DFT results

When CdOSrTe [Cmc2_1, orthorhombic] is calculated with MS2 (remark: doubtful: it includes the strain energy of another functional's geometry), the formation energy from the elements is -1.55 eV/atom.
We ran GGA-PBEsol on AgCdLaSb2 [P3m1, trigonal] (remark: without LO-TO splitting) and found that its highest-frequency Γ mode without LO–TO splitting is 149 cm-1.
When AuCu4Hf [F-43m, cubic] is calculated with GGA-PBEsol, the V/N is 13.4 Å³/atom.
We ran r²SCAN on Pd4Ta5V [Cmmm, orthorhombic] and found that its mean interatomic distance between vanadium and its 14 nearest neighbouring atoms is 2.957 Å.
We ran PET-OMat-S (machine-learned potential) on InS [Pnnm] (-0.5% biaxial strain in the (100) plane) and found that its V/N is 26.9 Å³/atom. Experiment gives unstrained InS (Pnnm) a volume of 23.29 Å³/atom (diffraction).
We ran vdW-DF3-opt1 on KNaMgTe2 [I-4m2] and found that its V/N is 32.7 Å³/atom.
We ran MACE-MPA-0 (machine-learned potential) on NiPtRuTa [Pmmm, orthorhombic] and found that its formation energy from the elements is -0.48 eV/atom.
We ran HSE on HfLiTi [P4/nmm, tetragonal] and found that its D(E) averaged from about 0.2 eV below to about 0.2 eV above E_F is 0.445 states/eV per atom, its shear modulus (VRH average) is 29.39 GPa, its isotropic Young's modulus in the Voigt–Reuss–Hill (VRH) scheme is 72.05 GPa, its C11 is 119.8 GPa, its C12 is 54.28 GPa and its C13 is 20.17 GPa.
We ran HSE on ClLa2N [R-3m, rhombohedral] and found that its D(E) averaged from about 0.2 eV below to about 0.2 eV above E_F is 0.244 states/eV per atom, its avg. Fermi velocity v_F is 4.573 10⁵ m/s, its shear modulus (VRH average) is 38.53 GPa, its isotropic Young's modulus in the Voigt–Reuss–Hill (VRH) scheme is 98.19 GPa, its C11 is 125.0 GPa and its C12 is 47.01 GPa.
When In2B2As3Sb [Cm] is calculated with r²SCAN, the D(E) averaged from about 0.4 eV below to about 0.4 eV above E_F is 0.148 states/eV per atom.
When Bi2In2Sn [C2/m, monoclinic] (+1% biaxial strain in the (100) plane) is calculated with MS-B86bl (remark: doubtful), the D(E) averaged from about 0.2 eV below to about 0.2 eV above E_F is 0.444 states/eV per atom and the elastic strain energy is 0.820 meV/atom.
We ran SevenNet-l3i5 (machine-learned potential) on CaLaPt [Cmcm, orthorhombic] and found that its frequency of the lowest Γ-point optical mode (negative values denote imaginary frequencies) is 28.79 cm-1.
When Co2GaMg3 [P4/mmm, tetragonal] is calculated with LDA, the net magnetization is 0.15 μB per atom.
When Sr2ZnPBi [P21/m] is calculated with TASK, the calculated band gap is 1.22 eV.
When AlNb6Re [Pm-3, cubic] is calculated with r²SCAN, the D(E) averaged from about 0.2 eV below to about 0.2 eV above E_F is 0.624 states/eV per atom.
When alpha-SSn [Pnma, orthorhombic] (+2.4% biaxial strain in the (010) plane) is calculated with r²SCAN, the unit-cell parameter a is 11.62 Å, the unit cell dimension b is 3.907 Å, the c lattice constant is 4.664 Å, the volumetric mass density is 4.730 g cm⁻³, the mean NN distance is 2.632 Å and the distance from sulfur to the closest atom in its first coordination shell is 2.632 Å. When SSn (Pnma) is measured, a = 11.201, b = 3.988, c = 4.332 Å (powder XRD, on the paper's own axes). When unstrained SSn (orthorhombic, Pnma) is measured, the density is 5.22 g/cm³ (298 K).